DFT results

CAM-B3LYP run on chalcopyrite AgAlSe2, structure relaxed at the r²SCAN level finished: theoretical band gap = 4.94 eV; vs observed: band gap = 2.55 eV
LAK run on C15 GdPt2 finished: cell length a = 7.781 Å; vs observed: a = 7.637 Å (MgCu2 type)
r²SCAN run on B2 CoAl (Pm-3m) finished: spin moment per Co atom = 0.17 μ_B
LAK run on ZnAl2O4 spinel (Fd-3m, No. 227) finished: cell length a = 8.125 Å; vs observed: a = 8.09 Å (spinel)
B3LYP run on Eu2 Ge2 O1 S6 Zn1 (P-421m, No. 113), structure relaxed at the r²SCAN level finished: theoretical band gap = 1.94 eV; vs observed: band gap = 2.35 eV (powder, diffuse reflectance)
r²SCAN, corrected for spin-orbit coupling run on pyrochlore Yb2Ti2O7 finished: E_f = -3.46 eV atom⁻¹
BLYP run on Be2(BO3)(OH) (Pbca) finished: E_f = -2.51 eV atom⁻¹
AM05 run on Pd(IO3)2 (Pbca) finished: theoretical Eg^dir = 1.29 eV
SCAN run on S3 Ti1 (P21/m, No. 11) (remark: without LO-TO splitting) finished: highest optical phonon frequency at Γ = 563 cm-1; vs observed: highest zone-centre phonon = 559 cm⁻¹ (298 K, Ag mode, Raman)
GGA-PBE run on rhombohedral Bi2Te3 (R-3m) finished: E_f = -0.23 eV atom⁻¹; vs observed: formation enthalpy = -18.7 kcal/mol (rhombohedral, 298 K)
PET-OMAD, Reuss's bound at 300 K, on a structure that the potential relaxed and DFT didn't run on Mg1 O1 (Fm-3m, No. 225) finished: bulk modulus B0 = 147 GPa; vs observed: bulk modulus = 163 GPa (300 K, adiabatic)
RPBE run on Cl4 Te1 (C2/c, No. 15) (remark: it relaxed far from the starting structure) finished: atomic volume = 46.2 Å^3/atom; vs observed: volume = 30.23 Å³/atom (diffraction)
r²SCAN0 run on B1 K1 O2 (R-3c, No. 167) finished: E_f = -2.49 eV atom⁻¹; vs observed: formation enthalpy = -994.96 kJ/mol, or -2.578 eV/atom (298 K)
vdW-DF2 run on half-Heusler TiNiSn (F-43m) finished: bulk modulus B0 = 102 GPa; vs observed: bulk modulus = 124.9 GPa
LAK run on marcasite-type RuP2 (Pnnm, No. 58), structure relaxed at the r²SCAN level finished: theoretical Eg^dir = 1.26 eV
optB88-vdW run on chalcopyrite CuFeS2 finished: cell length a = 5.267 Å, lattice constant c = 10.357 Å; vs observed: a = 5.25 Å (chalcopyrite, 298 K)
MACE-MPA-0 (a learned potential that was trained on PBE), at its own relaxed structure and not DFT's run on Ni3S4 (Fd-3m) finished: atomic volume = 15.2 Å^3/atom; vs observed: volume = 15.10 Å³/atom (diffraction)
r²SCAN run on chiolite (Na5Al3F14) finished: cell length a = 6.952 Å, lattice constant c = 10.375 Å; vs observed: a = 7, c = 10.39 Å (chiolite, powder, 298 K, X-ray diffraction)
rVV10 run on B2 ScRh (Pm-3m, No. 221) finished: cell length a = 3.244 Å; vs observed: a = 3.204 Å (diffraction)
optB86b-vdW run on C (Fd-3m) finished: C33 = 1052 GPa, C44 = 561 GPa, C66 = 561 GPa; vs observed: C44 = 577 GPa (cubic, single crystal)
revPBE+D3 run on euclase (BeAlSiO4(OH)) (remark: of the electrons alone, at long wavelengths) finished: index of refraction (n) = 1.69, birefringence Δn = 0.0199; vs observed: refractive index = 1.655 (euclase, single crystal, at 589 nm, single value), size of the birefringence = 0.019 (euclase, single crystal, at 589 nm)
MS2 run on Al2W3O12 (Pbcn) finished: cell length a = 12.634 Å, cell parameter along the b axis = 9.074 Å, lattice constant c = 9.162 Å
GGA-PBE run on orthorhombic SmAlO3 finished: shear modulus (isotropic average) = 110 GPa, isotropic modulus of elasticity E = 273 GPa, isotropic transverse contraction ratio = 0.246, C11 = 269 GPa, C12 = 106 GPa, C13 = 106 GPa; vs observed: shear modulus = 123 GPa (perovskite, isotropic aggregate)
r²SCANh run on antifluorite Rb2S finished: theoretical Eg^dir = 3.30 eV